Relaxed structures from a DFT study of Be on Hf's site in HfS2 (P-3m1)

They can include metastable forms and reference structures, such as a clean host or a free molecule. Learned potentials proposed many of the starting structures, and made any amorphous part.

A periodic cell (BeHf17S36, charge -2), relaxed in r2SCAN+rVV10 with forces of up to 0.12 eV/Å left:
54
Lattice="10.8913 0 0 5.4457 9.4321 0 0 0 11.7602" pbc="T T T"
Hf 10.887 6.286 0.101
Be 16.332 9.431 1.139
S 10.892 2.039 1.442
S 3.631 2.099 1.418
S 7.263 2.102 1.423
S 5.45 5.244 1.426
S 9.043 5.221 1.403
S 12.74 5.22 1.4
S 7.21 8.418 1.444
S 10.89 8.425 1.4
S 14.573 8.417 1.452
S 1.813 1.045 4.467
S 5.449 1.046 4.455
S 9.081 1.046 4.466
S 3.629 4.193 4.455
S 7.266 4.191 4.453
S 10.894 4.191 4.457
S 5.449 7.341 4.465
S 9.077 7.336 4.457
S 12.709 7.336 4.456
Hf 0.001 -0.001 5.914
Hf 3.634 0 5.891
Hf 7.262 -0.001 5.891
Hf 1.816 3.143 5.892
Hf 5.448 3.144 5.887
Hf 9.077 3.145 5.891
Hf 3.633 6.286 5.888
Hf 7.262 6.284 5.888
Hf 10.893 6.288 5.885
S 3.635 2.096 7.317
S 7.26 2.096 7.316
S 10.892 2.101 7.327
S 5.447 5.236 7.316
S 9.079 5.24 7.321
S 12.707 5.24 7.321
S 7.269 8.377 7.324
S 10.893 8.38 7.323
S 14.517 8.378 7.325
S 1.893 1.093 10.274
S 5.448 1.054 10.321
S 8.992 1.098 10.267
S 3.633 4.196 10.321
S 7.261 4.196 10.324
S 10.891 4.211 10.328
S 5.446 7.24 10.268
S 9.091 7.329 10.33
S 12.692 7.329 10.337
Hf 3.55 0.03 11.689
Hf 7.348 0.034 11.692
Hf 1.8 3.059 11.686
Hf 5.447 3.146 11.727
Hf 9.092 3.056 11.69
Hf 3.704 6.348 11.694
Hf 7.19 6.349 11.693

A periodic cell (BeHf17S36), relaxed in r2SCAN+rVV10 with forces of up to 0.26 eV/Å left:
54
Lattice="10.8913 0 0 5.4457 9.4321 0 0 0 11.7602" pbc="T T T"
Hf 5.483 3.138 0.02
Hf 14.572 6.383 0.013
Hf 7.276 6.35 0.127
Be 5.194 8.886 0.063
Hf 9.087 9.408 0.281
S 11.173 1.658 0.839
S 7.393 2.112 1.348
S 9.133 5.094 1.358
S 14.538 8.419 1.391
S 3.67 2.2 1.491
S 5.44 5.232 1.456
S 12.698 5.281 1.466
S 7.251 8.314 1.541
S 10.96 8.387 1.489
S 1.822 1.059 4.445
S 5.453 1.064 4.446
S 9.092 1.063 4.434
S 10.9 4.195 4.439
S 12.718 7.346 4.444
S 3.638 4.202 4.451
S 7.267 4.205 4.452
S 5.458 7.347 4.452
S 9.084 7.343 4.456
Hf 0.007 0.011 5.88
Hf 3.64 0.011 5.879
Hf 7.274 0.012 5.872
Hf 1.823 3.152 5.881
Hf 5.452 3.158 5.884
Hf 9.081 3.153 5.88
Hf 3.642 6.301 5.878
Hf 7.266 6.301 5.889
Hf 10.904 6.296 5.877
S 3.634 2.104 7.324
S 7.266 2.104 7.306
S 10.9 2.105 7.315
S 9.088 5.249 7.313
S 12.718 5.249 7.309
S 5.45 5.252 7.318
S 7.269 8.403 7.324
S 10.905 8.395 7.308
S 14.529 8.394 7.306
S 9 1.004 10.2
S 3.7 4.202 10.29
S 7.229 4.25 10.273
S 10.967 4.278 10.27
S 12.71 7.316 10.312
S 5.302 1.032 10.387
S 5.469 7.378 10.394
S 9.048 7.449 10.414
S 1.381 1.075 10.839
Hf 9.035 3.12 11.46
Hf 7.308 0.043 11.627
Hf 12.832 3.369 11.731
Hf 10.864 6.324 11.753

A periodic cell (BeHf17S36, charge -1, atomic moments summing to 0.6 μB), relaxed in r2SCAN+rVV10 with forces of up to 0.15 eV/Å left:
54
Lattice="10.8913 0 0 5.4457 9.4321 0 0 0 11.7602" pbc="T T T"
Hf 5.472 3.161 0.002
Hf 10.892 6.276 0.05
Hf 14.564 6.375 0.039
Hf 3.636 0.005 0.111
Hf 7.287 6.325 0.059
Be 5.461 8.868 0.523
S 10.998 1.638 0.85
S 7.352 2.1 1.369
S 9.114 5.106 1.38
S 12.721 5.207 1.449
S 10.938 8.389 1.445
S 3.663 2.148 1.467
S 5.462 5.232 1.46
S 7.277 8.355 1.52
S 14.509 8.397 1.473
S 1.802 1.072 4.45
S 9.072 1.072 4.444
S 7.248 4.216 4.448
S 10.883 4.208 4.441
S 12.696 7.352 4.447
S 5.434 1.075 4.451
S 3.616 4.215 4.451
S 5.439 7.355 4.457
S 9.07 7.352 4.461
Hf 3.62 0.025 5.882
Hf 7.254 0.02 5.873
Hf 10.881 0.021 5.888
Hf 5.431 3.175 5.884
Hf 9.062 3.168 5.877
Hf 12.692 3.167 5.884
Hf 7.249 6.306 5.889
Hf 10.889 6.302 5.885
Hf 14.509 6.31 5.881
S 3.617 2.12 7.319
S 7.246 2.117 7.297
S 10.879 2.118 7.313
S 5.429 5.265 7.322
S 9.07 5.259 7.317
S 12.701 5.257 7.319
S 7.253 8.403 7.32
S 10.883 8.401 7.311
S 14.51 8.401 7.31
S 8.817 1.09 10.1
S 1.924 1.095 10.325
S 5.362 1.054 10.35
S 3.687 4.225 10.32
S 10.95 4.239 10.28
S 7.234 4.263 10.296
S 12.721 7.297 10.332
S 9.098 7.352 10.383
S 5.48 7.557 10.549
Hf 9.087 3.028 11.52
Hf 7.326 0.023 11.657
Hf 1.868 3.182 11.699

A periodic cell (BeHf17S36), relaxed in r2SCAN+rVV10 with forces of up to 0.10 eV/Å left:
54
Lattice="10.8913 0 0 5.4457 9.4321 0 0 0 11.7602" pbc="T T T"
Hf 5.496 3.178 0.034
Hf 10.911 6.263 0.005
Hf 9.133 3.162 0.109
Hf 12.863 9.411 0.059
Hf 1.837 3.17 0.193
S 6.849 8.971 0.391
Be 10.284 0.402 0.554
S 5.574 5.382 1.31
S 8.961 5.386 1.326
S 12.77 5.271 1.45
S 3.737 2.075 1.488
S 7.277 2.114 1.478
S 14.573 8.348 1.47
S 10.936 8.363 1.476
S 10.855 2.159 1.581
S 1.833 0.996 4.443
S 5.466 0.994 4.442
S 3.645 4.139 4.445
S 7.288 4.137 4.442
S 5.471 7.301 4.433
S 9.094 7.293 4.438
S 12.722 7.293 4.449
S 9.094 1.006 4.455
S 10.907 4.154 4.46
Hf 1.829 3.094 5.882
Hf 5.469 3.087 5.869
Hf 9.095 3.095 5.891
Hf 3.654 6.247 5.868
Hf 7.277 6.238 5.864
Hf 10.909 6.25 5.886
Hf 5.461 9.387 5.885
Hf 9.096 9.385 5.878
Hf 12.726 9.386 5.88
S 3.646 2.044 7.319
S 7.279 2.045 7.317
S 10.912 2.046 7.328
S 5.463 5.179 7.283
S 9.091 5.199 7.313
S 12.731 5.195 7.309
S 7.281 8.332 7.302
S 10.909 8.345 7.315
S 14.538 8.338 7.307
S 5.346 7.041 10.004
S 7.326 4.079 10.244
S 5.551 1.097 10.319
S 9.212 7.381 10.263
S 12.71 7.376 10.325
S 3.585 4.054 10.369
S 10.97 4.146 10.399
S 1.831 0.814 10.516
S 9.264 1.012 10.544
Hf 7.203 6.27 11.337
Hf 3.718 6.309 11.594
Hf 3.904 0.04 11.731

A periodic cell (BeHf17S36), relaxed in r2SCAN+rVV10:
54
Lattice="10.8913 0 0 5.4457 9.4321 0 0 0 11.7602" pbc="T T T"
Hf 5.446 3.168 0.004
Hf 12.452 9.397 0.021
Hf 12.73 3.205 0.114
Be 0.61 0.565 0.267
Hf 9.109 3.196 0.33
S 14.559 8.566 1.137
S 5.392 5.298 1.35
S 7.116 8.459 1.296
S 3.668 2.078 1.447
S 12.771 5.378 1.371
S 10.816 8.338 1.442
S 7.184 2.038 1.48
S 9.032 5.302 1.491
S 11.04 2.157 1.597
S 1.786 1.029 4.445
S 5.413 1.019 4.433
S 9.043 1.027 4.442
S 3.587 4.162 4.436
S 7.23 4.161 4.433
S 10.862 4.174 4.447
S 5.406 7.318 4.432
S 9.045 7.315 4.435
S 12.676 7.316 4.43
Hf 5.41 3.114 5.86
Hf 9.046 3.125 5.877
Hf 12.67 3.119 5.88
Hf 7.228 6.263 5.862
Hf 10.857 6.267 5.876
Hf 14.487 6.258 5.869
Hf 9.041 9.409 5.869
Hf 12.671 9.408 5.87
Hf 16.309 9.413 5.872
S 3.598 2.071 7.304
S 7.229 2.072 7.305
S 10.851 2.071 7.32
S 5.415 5.205 7.283
S 9.041 5.222 7.306
S 12.671 5.218 7.31
S 7.229 8.356 7.297
S 10.856 8.362 7.303
S 14.489 8.361 7.302
S 5.484 7.06 10.08
S 12.594 7.349 10.248
S 5.42 1.065 10.286
S 3.615 4.115 10.28
S 9.066 7.344 10.285
S 1.771 1.16 10.379
S 7.397 4.038 10.409
S 10.802 4.084 10.429
S 9.507 0.318 11.175
Hf 3.673 6.291 11.481
Hf 7.155 6.326 11.601
Hf 3.488 0.004 11.713
Hf 10.862 6.259 11.712

A periodic cell (BeHf17S36, charge -1, atomic moments summing to 0.6 μB), relaxed in r2SCAN+rVV10 with forces of up to 0.14 eV/Å left:
54
Lattice="10.8913 0 0 5.4457 9.4321 0 0 0 11.7602" pbc="T T T"
Hf 10.922 6.261 0.018
Hf 7.229 0.001 0.071
Hf 7.33 6.266 0.053
Hf 14.539 6.339 0.149
Be 10.169 0.103 0.163
S 10.907 1.851 1.25
S 3.638 2.077 1.381
S 7.252 2.138 1.445
S 12.717 5.189 1.445
S 7.386 8.333 1.439
S 10.811 8.368 1.416
S 5.49 5.211 1.473
S 9.123 5.195 1.453
S 14.409 8.464 1.551
S 1.826 1.044 4.446
S 10.904 4.185 4.445
S 5.457 7.337 4.449
S 5.464 1.047 4.456
S 9.09 1.046 4.457
S 3.648 4.193 4.451
S 7.277 4.192 4.454
S 9.085 7.335 4.45
S 12.722 7.336 4.455
Hf 3.642 0.002 5.884
Hf 1.83 3.139 5.877
Hf 5.464 3.146 5.886
Hf 9.093 3.139 5.884
Hf 3.645 6.287 5.884
Hf 7.269 6.288 5.885
Hf 10.907 6.281 5.879
Hf 5.46 9.429 5.886
Hf 12.724 9.429 5.89
S 3.647 2.1 7.307
S 7.275 2.096 7.319
S 10.909 2.093 7.315
S 5.457 5.242 7.325
S 9.089 5.239 7.31
S 12.721 5.235 7.313
S 7.273 8.381 7.319
S 10.901 8.378 7.313
S 14.539 8.377 7.325
S 1.996 1.129 10.179
S 5.501 1.068 10.309
S 7.289 4.216 10.329
S 10.892 4.182 10.312
S 9.11 7.269 10.295
S 9.008 0.978 10.369
S 3.678 4.323 10.357
S 12.762 7.327 10.381
S 5.55 7.791 10.862
Hf 3.599 0.02 11.614
Hf 1.84 3.028 11.648
Hf 9.144 3.044 11.744
Hf 5.465 3.164 11.729

A periodic cell (BeHf17S36, charge -1, atomic moments summing to 0.6 μB), relaxed in r2SCAN+rVV10 with forces of up to 0.13 eV/Å left:
54
Lattice="10.8913 0 0 5.4457 9.4321 0 0 0 11.7602" pbc="T T T"
Hf 7.281 6.292 0.047
Hf 10.888 6.259 0.01
Hf 7.206 0.014 0.061
Be 10.133 0.097 0.126
Hf 14.511 6.346 0.134
S 10.884 1.831 1.228
S 3.622 2.093 1.385
S 9.098 5.195 1.448
S 12.69 5.194 1.438
S 10.797 8.372 1.414
S 7.222 2.142 1.451
S 5.461 5.225 1.469
S 7.454 8.319 1.487
S 14.389 8.467 1.536
S 1.805 1.054 4.443
S 5.44 1.056 4.448
S 3.623 4.199 4.445
S 7.249 4.199 4.447
S 10.878 4.19 4.44
S 5.433 7.342 4.447
S 12.699 7.343 4.449
S 9.067 1.051 4.451
S 9.063 7.341 4.451
Hf 3.621 0.011 5.88
Hf 7.252 0.005 5.884
Hf 10.884 0.004 5.881
Hf 9.065 3.146 5.878
Hf 12.697 3.148 5.875
Hf 5.438 3.153 5.879
Hf 7.246 6.293 5.882
Hf 10.888 6.285 5.875
Hf 14.512 6.292 5.881
S 3.622 2.108 7.305
S 7.247 2.103 7.313
S 10.882 2.101 7.31
S 5.433 5.247 7.32
S 9.068 5.245 7.304
S 12.697 5.243 7.312
S 7.253 8.387 7.314
S 10.879 8.382 7.308
S 14.514 8.385 7.317
S 1.971 1.124 10.187
S 5.482 1.084 10.302
S 7.266 4.223 10.329
S 10.866 4.182 10.314
S 9.078 7.284 10.294
S 8.977 0.989 10.354
S 3.655 4.319 10.352
S 12.729 7.335 10.376
S 5.509 7.774 10.827
Hf 3.588 0.035 11.615
Hf 1.816 3.031 11.656
Hf 5.443 3.173 11.724
Hf 9.104 3.055 11.751

A periodic cell (BeHf17S36, charge -2), relaxed in r2SCAN+rVV10 with forces of up to 0.11 eV/Å left:
54
Lattice="10.8913 0 0 5.4457 9.4321 0 0 0 11.7602" pbc="T T T"
Hf 3.67 0 0.007
Hf 12.788 9.428 0.021
Hf 10.866 6.256 0.078
Hf 7.223 6.36 0.052
Hf 14.514 6.418 0.133
S 10.905 1.786 1.185
S 3.653 2.117 1.437
S 7.258 2.128 1.43
S 9.071 5.176 1.431
S 5.454 5.242 1.473
S 12.682 5.157 1.461
S 7.335 8.449 1.464
S 10.884 8.371 1.451
S 14.326 8.332 1.575
S 1.809 1.057 4.465
S 5.441 1.061 4.465
S 9.069 1.056 4.461
S 3.623 4.205 4.465
S 7.253 4.202 4.465
S 10.887 4.196 4.461
S 5.439 7.345 4.465
S 9.07 7.343 4.466
S 12.699 7.34 4.472
Hf 3.626 0.01 5.895
Hf 7.257 0.006 5.897
Hf 10.882 0.008 5.895
Hf 9.067 3.149 5.892
Hf 5.436 3.158 5.899
Hf 12.7 3.151 5.896
Hf 7.252 6.295 5.897
Hf 10.885 6.293 5.895
Hf 14.514 6.299 5.899
S 3.624 2.105 7.329
S 7.251 2.106 7.319
S 10.885 2.103 7.326
S 9.068 5.245 7.326
S 12.699 5.245 7.328
S 5.438 5.253 7.335
S 7.254 8.391 7.325
S 10.883 8.39 7.328
S 14.516 8.391 7.331
S 8.871 1.101 10.219
S 1.889 0.984 10.318
S 5.443 1.065 10.339
S 10.901 4.194 10.323
S 7.239 4.274 10.338
S 3.621 4.254 10.363
S 9.101 7.307 10.351
S 12.705 7.308 10.368
S 5.456 7.638 10.599
Hf 9.081 3.002 11.665
Hf 1.782 3.077 11.746
Hf 5.432 3.176 11.717
Be 6.148 9.41 11.757

A periodic cell (BeHf17S36, charge -2), relaxed in r2SCAN+rVV10 with forces of up to 0.13 eV/Å left:
54
Lattice="10.8913 0 0 5.4457 9.4321 0 0 0 11.7602" pbc="T T T"
Hf 14.543 6.332 0.045
Hf 7.262 6.349 0.051
Hf 10.899 6.266 0.073
Be 5.456 8.987 0.585
S 10.905 1.79 1.16
S 3.64 2.108 1.397
S 7.278 2.114 1.405
S 9.09 5.165 1.416
S 12.717 5.165 1.415
S 10.896 8.398 1.401
S 5.459 5.214 1.452
S 7.296 8.397 1.496
S 14.512 8.391 1.503
S 1.807 1.065 4.443
S 5.443 1.068 4.444
S 9.075 1.064 4.443
S 3.626 4.213 4.443
S 7.259 4.212 4.443
S 10.888 4.204 4.44
S 5.442 7.354 4.449
S 9.073 7.351 4.448
S 12.703 7.351 4.447
Hf 3.625 0.02 5.873
Hf 7.259 0.019 5.876
Hf 10.887 0.017 5.884
Hf 5.441 3.167 5.878
Hf 9.071 3.157 5.873
Hf 12.703 3.158 5.874
Hf 7.257 6.304 5.877
Hf 10.889 6.301 5.875
Hf 14.518 6.305 5.876
S 3.63 2.116 7.3
S 7.253 2.115 7.301
S 10.887 2.114 7.308
S 5.441 5.26 7.314
S 9.072 5.253 7.306
S 12.703 5.253 7.307
S 7.258 8.398 7.308
S 10.887 8.398 7.306
S 14.516 8.397 7.31
S 2.015 1.096 10.184
S 8.894 1.092 10.193
S 5.46 1.051 10.316
S 10.904 4.205 10.293
S 3.667 4.261 10.315
S 7.252 4.266 10.32
S 9.095 7.302 10.34
S 12.713 7.306 10.347
S 5.455 7.618 10.602
Hf 1.8 3.012 11.644
Hf 9.121 3.01 11.644
Hf 3.586 0.029 11.693
Hf 7.337 0.024 11.713
Hf 5.465 3.158 11.698

A periodic cell (BeHf35S72, charge -2), relaxed in r2SCAN+rVV10 with forces of up to 0.11 eV/Å left:
108
Lattice="10.8913 -6.2881 -5.8801 0 12.5762 -5.8801 10.8913 6.2881 5.8801" pbc="T T T"
Be 10.888 6.288 -10.621
S 10.887 -2.082 -7.359
S 3.638 10.471 -7.357
S 9.08 1.044 -7.322
S 12.703 1.044 -7.322
S 7.269 4.198 -7.327
S 10.893 4.194 -7.321
S 14.515 4.196 -7.328
S 5.444 7.344 -7.321
S 9.078 7.338 -7.32
S 12.706 7.337 -7.32
S 16.339 7.342 -7.32
S 7.254 10.481 -7.32
S 10.89 10.474 -7.328
S 14.527 10.481 -7.319
S 18.148 10.477 -7.349
Hf 7.284 -0.026 -5.885
Hf 10.891 -0.042 -5.87
Hf 14.5 -0.023 -5.884
Hf 9.077 3.13 -5.894
Hf 12.708 3.129 -5.894
Hf 3.619 6.324 -5.884
Hf 7.249 6.298 -5.894
Hf 10.892 6.289 -5.883
Hf 14.534 6.295 -5.894
Hf 9.064 9.441 -5.893
Hf 12.717 9.441 -5.893
Hf 5.408 9.455 -5.869
Hf 16.374 9.454 -5.868
S 10.89 -4.243 -4.49
S 9.077 -1.083 -4.482
S 12.707 -1.08 -4.482
S 7.261 2.098 -4.466
S 10.892 2.095 -4.46
S 14.524 2.1 -4.464
S 5.447 5.24 -4.466
S 9.073 5.239 -4.465
S 12.709 5.238 -4.464
S 16.337 5.238 -4.465
S 3.6 8.404 -4.48
S 7.26 8.387 -4.459
S 10.89 8.389 -4.463
S 14.521 8.385 -4.46
S 18.185 8.404 -4.482
S 5.418 11.546 -4.48
S 9.08 11.53 -4.464
S 12.705 11.531 -4.465
S 16.369 11.549 -4.482
S 1.77 11.555 -4.489
S 20.008 11.554 -4.491
S 1.923 1.11 -1.542
S 5.481 1.058 -1.463
S 16.301 1.059 -1.468
S 19.862 1.111 -1.547
S 3.656 4.219 -1.463
S 7.275 4.201 -1.458
S 10.892 4.194 -1.454
S 14.511 4.198 -1.457
S 18.126 4.217 -1.465
S 9.078 7.337 -1.455
S 12.704 7.336 -1.453
S 10.89 10.471 -1.456
S 9.067 13.59 -1.466
S 12.714 13.591 -1.464
S 10.893 16.648 -1.545
S 9.075 1.043 -1.446
S 12.708 1.043 -1.446
S 5.441 7.339 -1.447
S 16.343 7.338 -1.445
S 7.256 10.485 -1.446
S 14.526 10.486 -1.444
Hf 3.533 0.035 -0.114
Hf 18.25 0.048 -0.113
Hf 1.795 3.042 -0.115
Hf 19.983 3.038 -0.114
Hf 9.167 15.784 -0.112
Hf 12.622 15.787 -0.111
Hf 7.229 -0.005 -0.003
Hf 10.891 -0.003 -0.025
Hf 14.556 -0.002 -0.004
Hf 5.439 3.14 -0.038
Hf 9.075 3.138 -0.024
Hf 12.708 3.138 -0.023
Hf 16.347 3.136 -0.037
Hf 7.255 6.293 -0.024
Hf 10.89 6.29 -0.015
Hf 14.528 6.291 -0.024
Hf 5.443 9.434 -0.025
Hf 9.07 9.438 -0.023
Hf 12.711 9.438 -0.024
Hf 16.341 9.435 -0.025
Hf 7.274 12.609 -0.004
Hf 10.889 12.591 -0.036
S 3.622 2.093 1.378
S 7.263 2.106 1.414
S 10.891 2.092 1.408
S 14.52 2.107 1.415
S 18.159 2.097 1.387
S 5.454 5.24 1.412
S 9.074 5.24 1.406
S 12.707 5.24 1.406
S 16.33 5.236 1.412
S 7.256 8.388 1.408
S 10.891 8.387 1.406
S 14.526 8.388 1.406
S 9.083 11.523 1.415
S 12.699 11.526 1.413
S 10.895 14.679 1.39

A periodic cell (BeHf35S72), relaxed in r2SCAN+rVV10:
108
Lattice="10.8913 -6.2881 -5.8801 0 12.5762 -5.8801 10.8913 6.2881 5.8801" pbc="T T T"
Be 10.257 6.7 -11.174
S 3.74 10.557 -7.359
S 9.104 1.072 -7.302
S 12.72 1.062 -7.292
S 7.269 4.223 -7.275
S 10.915 4.218 -7.294
S 14.541 4.218 -7.289
S 12.73 7.347 -7.29
S 5.466 7.35 -7.285
S 9.09 7.353 -7.278
S 16.358 7.359 -7.27
S 7.303 10.516 -7.281
S 10.916 10.494 -7.293
S 14.549 10.495 -7.29
S 18.126 10.538 -7.309
S 10.956 -2.123 -7.236
Hf 7.28 0.019 -5.865
Hf 10.888 0.023 -5.859
Hf 14.538 0.031 -5.878
Hf 9.089 3.174 -5.863
Hf 12.725 3.164 -5.859
Hf 16.36 3.183 -5.85
Hf 5.447 9.437 -5.875
Hf 9.101 9.443 -5.858
Hf 12.739 9.453 -5.862
Hf 9.101 -3.144 -5.812
Hf 5.458 3.176 -5.838
Hf 3.642 6.343 -5.823
Hf 7.279 6.314 -5.838
Hf 10.917 6.309 -5.849
Hf 14.547 6.314 -5.842
Hf 18.176 6.346 -5.82
Hf 16.377 9.46 -5.83
Hf 7.381 12.596 -5.847
Hf 18.209 12.591 -5.819
Hf 12.697 -3.106 -5.689
S 1.409 12.131 -5.417
S 3.528 8.516 -4.543
S 9.085 -0.985 -4.416
S 12.725 -1.008 -4.382
S 7.283 2.127 -4.426
S 10.911 2.118 -4.43
S 14.534 2.104 -4.429
S 5.451 5.283 -4.404
S 9.099 5.259 -4.418
S 12.724 5.255 -4.418
S 16.347 5.252 -4.405
S 7.272 8.417 -4.422
S 10.918 8.407 -4.423
S 14.536 8.407 -4.415
S 18.21 8.433 -4.444
S 5.492 11.543 -4.404
S 19.967 11.531 -4.392
S 9.124 11.552 -4.417
S 12.73 11.553 -4.438
S 16.334 11.553 -4.406
S 10.84 -4.098 -4.29
S 10.79 16.544 -1.719
S 12.732 13.551 -1.515
S 5.527 1.123 -1.442
S 9.101 1.076 -1.43
S 12.738 1.069 -1.439
S 16.374 1.073 -1.408
S 3.596 4.151 -1.354
S 7.276 4.227 -1.412
S 10.912 4.235 -1.429
S 14.55 4.231 -1.429
S 18.191 4.216 -1.403
S 5.457 7.357 -1.413
S 9.1 7.385 -1.405
S 12.725 7.387 -1.406
S 16.353 7.385 -1.408
S 7.282 10.5 -1.382
S 10.909 10.51 -1.391
S 14.536 10.519 -1.382
S 9.065 13.583 -1.421
S 1.776 0.821 -1.202
S 20.13 1.004 -1.204
Hf 12.618 15.74 -0.389
Hf 9.146 15.798 -0.121
Hf 10.956 0.021 -0.005
Hf 14.571 0.021 0.006
Hf 3.889 0.074 -0.01
Hf 9.114 3.183 0.01
Hf 12.738 3.172 -0.014
Hf 16.366 3.164 0.011
Hf 7.292 6.329 0.017
Hf 10.921 6.324 0.022
Hf 14.544 6.316 0.012
Hf 12.726 9.474 0.043
Hf 10.889 12.614 0.02
Hf 5.489 3.213 0.059
Hf 9.093 9.467 0.051
S 11.003 14.825 1.325
S 10.925 2.115 1.412
S 14.534 2.125 1.434
S 9.097 5.271 1.443
S 12.731 5.259 1.436
S 16.354 5.274 1.444
S 3.706 2.094 1.493
S 7.312 2.126 1.455
S 18.135 2.136 1.483
S 5.465 5.286 1.46
S 7.278 8.407 1.471
S 10.915 8.406 1.478
S 14.533 8.406 1.478
S 9.116 11.575 1.483
S 12.712 11.586 1.468

A periodic cell (BeHf35S72, charge -1, atomic moments summing to 0.6 μB), relaxed in r2SCAN+rVV10:
108
Lattice="10.8913 -6.2881 -5.8801 0 12.5762 -5.8801 10.8913 6.2881 5.8801" pbc="T T T"
Be 10.892 5.744 -11.192
S 10.93 -2.082 -7.369
S 9.083 1.038 -7.3
S 12.72 1.036 -7.298
S 7.27 4.174 -7.294
S 10.896 4.177 -7.301
S 14.523 4.188 -7.309
S 5.459 7.336 -7.308
S 9.087 7.328 -7.309
S 12.707 7.329 -7.311
S 16.342 7.338 -7.303
S 18.157 10.444 -7.321
S 3.645 10.488 -7.275
S 7.267 10.475 -7.302
S 10.905 10.472 -7.308
S 14.528 10.474 -7.29
Hf 7.293 -0.042 -5.854
Hf 10.884 -0.047 -5.873
Hf 5.462 3.129 -5.858
Hf 9.087 3.124 -5.861
Hf 12.711 3.13 -5.874
Hf 3.632 6.307 -5.874
Hf 7.266 6.277 -5.875
Hf 10.901 6.277 -5.874
Hf 14.532 6.288 -5.877
Hf 5.446 9.425 -5.858
Hf 9.083 9.427 -5.876
Hf 12.719 9.422 -5.867
Hf 7.259 12.568 -5.871
Hf 10.91 12.573 -5.871
Hf 16.361 9.445 -5.849
Hf 1.8 9.495 -5.844
Hf 19.998 9.511 -5.846
Hf 3.615 12.573 -5.804
Hf 14.55 12.567 -5.848
S 10.965 -4.614 -4.95
S 9.099 -1.167 -4.508
S 12.717 -1.091 -4.463
S 16.349 5.241 -4.455
S 16.358 11.539 -4.453
S 7.277 2.077 -4.428
S 10.904 2.069 -4.441
S 14.537 2.093 -4.446
S 5.451 5.238 -4.442
S 9.085 5.233 -4.439
S 12.715 5.231 -4.443
S 3.649 8.38 -4.428
S 7.282 8.369 -4.439
S 10.895 8.371 -4.44
S 14.527 8.371 -4.435
S 18.158 8.375 -4.431
S 1.845 11.509 -4.358
S 5.471 11.516 -4.418
S 9.085 11.522 -4.445
S 12.699 11.512 -4.432
S 19.935 11.529 -4.394
S 19.746 1.07 -1.638
S 1.953 1.084 -1.478
S 3.69 4.193 -1.45
S 18.104 4.22 -1.48
S 5.443 1.04 -1.406
S 9.081 1.038 -1.421
S 12.708 1.05 -1.412
S 16.28 1.044 -1.437
S 7.285 4.187 -1.427
S 10.91 4.188 -1.426
S 14.521 4.188 -1.423
S 5.454 7.329 -1.433
S 9.093 7.33 -1.437
S 12.721 7.329 -1.422
S 16.344 7.325 -1.404
S 7.269 10.487 -1.441
S 10.905 10.485 -1.432
S 14.543 10.477 -1.415
S 9.093 13.657 -1.421
S 12.716 13.659 -1.417
S 10.908 17.02 -1.202
Hf 19.968 3.003 -0.23
Hf 18.224 0.019 -0.089
Hf 1.852 3.126 -0.071
Hf 5.47 3.134 0.017
Hf 9.095 3.14 0.005
Hf 12.718 3.138 0.02
Hf 16.351 3.122 -0.01
Hf 3.645 6.286 0.01
Hf 7.276 6.289 -0.002
Hf 10.904 6.285 0.009
Hf 14.534 6.272 0.015
Hf 5.458 9.441 -0.01
Hf 9.082 9.437 -0.014
Hf 12.715 9.435 0
Hf 7.284 12.602 -0.004
Hf 10.899 12.606 -0.006
S 7.288 2.092 1.444
S 18.216 2.094 1.376
S 5.468 5.244 1.44
S 9.085 5.236 1.434
S 16.35 5.218 1.443
S 7.266 8.39 1.415
S 10.896 8.388 1.426
S 14.522 8.374 1.45
S 9.089 11.525 1.424
S 12.715 11.53 1.429
S 3.645 2.124 1.452
S 10.902 2.093 1.451
S 14.538 2.1 1.452
S 12.708 5.24 1.452
S 10.895 14.663 1.453

A periodic cell (BeHf17S36, charge -2), relaxed in r2SCAN+rVV10 with forces of up to 0.13 eV/Å left:
54
Lattice="10.8913 0 0 5.4457 9.4321 0 0 0 11.7602" pbc="T T T"
Hf 9.153 3.083 0.069
Hf 10.897 6.272 0.089
Hf 12.768 9.396 0.06
Be 10.526 0.199 0.618
S 7.021 8.52 1.178
S 3.662 2.067 1.418
S 5.49 5.214 1.425
S 12.743 5.206 1.417
S 9.039 5.259 1.435
S 10.849 8.397 1.432
S 7.265 2.088 1.47
S 10.942 2.093 1.516
S 14.54 8.343 1.525
S 1.827 1.033 4.457
S 5.465 1.032 4.458
S 9.09 1.034 4.468
S 3.644 4.177 4.458
S 7.28 4.174 4.458
S 10.904 4.179 4.46
S 5.461 7.328 4.458
S 9.088 7.325 4.452
S 12.718 7.324 4.46
Hf 1.829 3.128 5.89
Hf 5.464 3.128 5.892
Hf 9.094 3.131 5.895
Hf 3.645 6.275 5.886
Hf 7.273 6.273 5.885
Hf 10.903 6.274 5.887
Hf 5.461 9.42 5.9
Hf 9.088 9.422 5.886
Hf 12.719 9.415 5.895
S 3.647 2.083 7.314
S 7.278 2.079 7.328
S 10.905 2.083 7.329
S 5.459 5.221 7.312
S 9.089 5.229 7.322
S 12.72 5.225 7.321
S 7.278 8.366 7.32
S 10.899 8.367 7.322
S 14.535 8.368 7.325
S 1.983 1.172 10.198
S 5.415 7.119 10.207
S 5.544 1.014 10.333
S 7.337 4.117 10.34
S 3.662 4.176 10.338
S 9.115 7.308 10.314
S 10.891 4.191 10.356
S 12.705 7.323 10.364
S 9.345 0.882 10.628
Hf 3.525 0.021 11.663
Hf 1.843 3.063 11.709
Hf 5.487 3.12 11.722
Hf 3.713 6.318 11.734
Hf 7.187 6.36 11.665
